Q: What does r2SCAN+U give for Cd<sub>2</sub>FeO<sub>4</sub> [Pbam]?
A: The volume is 11.7 Å³/atom.

Q: What does PBE give for double perovskite Sr<sub>2</sub>YNbO<sub>6</sub>?
A: The formation energy is -3.10 eV/atom.

Q: What does r2SCAN+rVV10 give for AlO(OH)·H<sub>2</sub>O [Pc]?
A: The calculated least direct gap is 6.12 eV.

Q: What does r2SCAN with independent particles and HSE06's gap, at long wavelengths give for antifluorite Ca<sub>2</sub>Si (gap: HSE06, wavelength: 589, thickness: 500)?
A: The long-wave refractive index by independent particles is 3.15 and the long-wave birefringence by independent particles is 0.000.
In experiments on Ca2Si (Pnma), the refractive index is 3.53 (film, transmission and reflection spectra).

Q: What does r²SCAN give for BaLu<sub>2</sub>Si<sub>2</sub> [P-3m1]?
A: The magnetic moment is 0.00 μB/atom.

Task: estimate the r²SCAN result for Al2VO4 [P4122].
Answer: calculated least direct gap 1.94 eV

Task: estimate the HSEsol result for NaLiAl2Se4 [Pm].
Answer: formation energy -1.17 eV/atom

Task: estimate the r²SCAN result for AlPO4·H2O [P1].
Answer: density 2.36 g/cm³, energy above competing phases 31 meV/atom and cohesive energy 5.11 eV/atom

Q: What does r²SCAN give for SrCaPb [Pnma]?
A: The volume is 35.6 Å³/atom.
Experiment gives it a volume of 35.84 Å³/atom (diffraction).

Q: What does r2SCAN+rVV10 give for Ca2EuPbO [P4/mmm]?
A: The volume is 23.4 Å³/atom.

Q: What does r2SCAN+rVV10 give for LuOF [P21/c]?
A: The density is 8.83 g/cm³, the energy above competing phases is -14 meV/atom and the cohesive energy is 6.97 eV/atom.

Q: What does r²SCAN give for Nb<sub>2</sub>RuB<sub>2</sub> [P4/mnc]?
A: The magnetic moment is 0.00 μB/atom.

Q: What does r²SCAN give for ScNbSe<sub>4</sub> [P2/m]?
A: The density is 5.08 g/cm³, the energy above competing phases is 61 meV/atom, the cohesive energy is 4.70 eV/atom and the states at Fermi level is 0.14 per eV per atom.

Q: What does HSE06 give for defect chalcopyrite ZnGa<sub>2</sub>Se<sub>4</sub>?
A: The calculated band gap is 2.58 eV.
In the lab, it shows a band gap of 2.2 eV (defect chalcopyrite, 298 K, approximate).

Q: What does HSE06 give for BaFe<sub>2</sub>OSe<sub>2</sub> [Pmmn]?
A: The calculated least direct gap is 3.08 eV.

Task: estimate the r2SCAN+U+rVV10 result for WHI<sub>2</sub> [Imm2].
Answer: volume 30.7 Å³/atom